Computed values

- Ag [Im-3m]: DFT-LDA mean atomic volume 16 Å^3/atom [experiment: Ag (Fm-3m): volume = 16.87 Å³/atom (diffraction)]
- trigonal AlB2P2N [P3m1]: MACE-MPA-0 (machine-learned potential) (remark: doubtful: it relaxed to a cell whose proportions differ from the given one's by over 8%) mean atomic volume 11 Å^3/atom
- rhombohedral SrAl2B2O7 [R32]: r2SCAN+rVV10 mean atomic volume 14 Å^3/atom [experiment: volume = 13.84 Å³/atom (diffraction)]
- Hf2Cd [I4/mmm]: DFT (PBEsol) mean atomic volume 21 Å^3/atom
- Ti2Co2NiSi4 [P3m1], +1.5% biaxial strain in the (11-20) plane: DFT (PBEsol) mean atomic volume 14 Å^3/atom
- chalcopyrite AgGaSe2 [I-42d], +3% biaxial strain in the (001) plane: DFT (PBEsol) mean atomic volume 25 Å^3/atom [experiment: unstrained AgGaSe2 (I-42d): volume = 24.42 Å³/atom (diffraction)]
- orthorhombic NiCu3 [Cmmm]: r2SCAN meta-GGA mean atomic volume 11 Å^3/atom
- MgZnTe2 [R3m]: MACE-MPA-0 (machine-learned potential) mean atomic volume 32 Å^3/atom
- BC2As [Pmm2], +1% biaxial strain in the (100) plane: PET-MAD-S 1.6 (machine-learned potential) mean atomic volume 9 Å^3/atom
- hexagonal Pd6GeSi2 [P-62m], +1.5% uniaxial strain along [11-20]: DFT-LDA mean atomic volume 14 Å^3/atom
- tetragonal LaC2, +1.6% uniaxial strain along [001]: DFT (PBE) mean atomic volume 17 Å^3/atom [experiment: unstrained LaC2 (I4/mmm): volume = 16.95 Å³/atom (diffraction)]
- orthorhombic HfTiSnSiO8 [Pmmm]: MACE-MPA-0 (machine-learned potential) mean atomic volume 11 Å^3/atom